Computed values

YAgSe2 (#19) | PBEsol | V/N 24 Å³ per atom
In3Se2S (#8), -1.5% equibiaxial strain in (001) | PBE+D3(BJ) | V/N 28 Å³ per atom
Cu2CdGeO4 (P-3m1) | PBE | calculated density 5.650 g/cm³ | average nearest-neighbor distance 1.908 Å | lattice parameter a 3.302 Å | cell length c 11.71 Å | ⟨d⟩ from the Cd site to its 6 NNs 2.274 Å
WTa2 (I4/mmm), on the lattice of WMo2 | PBE | density of states N(E) averaged over approximately E_F ± 0.2 eV 0.862 states/eV per atom | Fermi velocity averaged over the Fermi surface 5.805 10⁵ m/s
CsZn4As3 (#123) | PBEsol | density of states N(E) averaged over approximately E_F ± 0.2 eV 0.066 states/eV per atom
tin carbide (#187) | LDA | density of states N(E) averaged over approximately E_F ± 0.2 eV 0.467 states/eV per atom | Fermi velocity averaged over the Fermi surface 8.042 10⁵ m/s
hexagonal tungsten carbide, under biaxial strain of -3% in the (0001) plane, other dimensions fixed | PET-OMat-S (machine-learned potential) | minimum optical phonon frequency ω_min at the Γ point (imaginary modes negative) 633.4 cm-1
Ge2Si5 (#8), at a pressure of 3 GPa | GFN1-xTB (tight binding) | V/N 22 Å³ per atom
gallium phosphide (#216), constrained to the InP lattice | MACE-MPA-0 (machine-learned potential) (remark: without LO-TO splitting) | ω_max(Γ) 244 cm-1 [measured: unstrained GaP (zinc blende, F-43m): highest zone-centre phonon = 367.3 cm⁻¹ (300 K, Raman scattering)]
TaWCN (#156) | TPSS (remark: doubtful: it includes the strain energy of another functional's geometry) | enthalpy of formation -0.4 eV per atom
PtPdSi (#216), -3% axial strain in the [001] direction | PBE | calculated density 11.63 g/cm³ | average nearest-neighbor distance 2.482 Å | minimum distance from Pd to its nearest neighbors 2.482 Å | distance from palladium to the furthest atom in its first coordination sphere 2.482 Å | mean lateral strain ε_lat 1.305 %
GeSc2Te4 (#67) | PET-OMat-S (machine-learned potential) | G_Hill 28.44 GPa | E_Hill 70.82 GPa | frequency of the highest optical mode at Γ in the computed cell 239.2 cm-1 | configurational energy (I-4m2 ordering taken as zero) 5.277 meV atom⁻¹
monoclinic BaBiO3 (C2/m), -2.4% biaxial strain in the (010) plane | r2SCAN | distance from oxygen to the furthest atom in its first coordination sphere 2.291 Å | lattice strain perpendicular to the (010) planes 1.986 %
Fe2RuNi2 (#107) | PBEsol (remark: doubtful) | enthalpy of formation 0.1 eV per atom
InGaAs2 (#156) | PBE0 | calculated bandgap energy 1.1 eV [measured: Ga0.5In0.5As (alloy, F-43m): band gap = 0.72 eV (polycrystal, 300 K, direct, n = 5e16 to 2.5e18 cm-3, photoconductivity)]
TaNb3C4 (#65) | PBE | calculated density 9.363 g/cm³ | average nearest-neighbor distance 2.236 Å | lattice parameter a 6.341 Å | b-axis lattice constant 8.969 Å | cell length c 3.166 Å | ⟨d⟩ from the C site to its 6 NNs 2.241 Å
NaLiTa2O6 (#65) | LDA | calculated lowest direct bandgap 2.764 eV
TaMo3As4 (Cmc21), +2.25% shear strain between [001] and [010] | vdW-DF-cx | density of states N(E) averaged over approximately E_F ± 0.4 eV 0.591 states/eV per atom
AgAu3InBi (#187) | PET-OMat-S (machine-learned potential) | V/N 21 Å³ per atom
vanadium(II) chloride (#12), +2.25% equibiaxial strain in (001) | PBE+D3(BJ) | largest on-site spin moment 2.407 Bohr magnetons | E_strained − E_unstrained 3.800 meV atom⁻¹ | average in-plane stress (tensile positive) 1.664 GPa
TiGeSi (#22), under biaxial strain of +1% in the (001) plane, other dimensions fixed | PBE | density of states N(E) averaged over approximately E_F ± 0.2 eV 0.364 states/eV per atom | E_strained − E_unstrained 2.435 meV atom⁻¹ | average in-plane stress (tensile positive) 2.627 GPa
Ti4WC5 (#166) | PBE | lattice parameter a 3.065 Å | cell length c 37.72 Å | calculated density 7.068 g/cm³ | average nearest-neighbor distance 2.164 Å | minimum distance from W to its nearest neighbors 2.174 Å | distance from tungsten to the furthest atom in its first coordination sphere 2.174 Å
MoSSe (#187), under biaxial strain of +2% in the (0001) plane, other dimensions fixed | GFN1-xTB (tight binding) (remark: doubtful: it relaxed to a cell whose proportions differ from the given one's by over 8%) | minimum optical phonon frequency ω_min at the Γ point (imaginary modes negative) 14.97 cm-1
Y2TaNbO8 (#21), +2.4% axial strain in the [001] direction | PBE0@PBE | calculated lowest direct bandgap 4.637 eV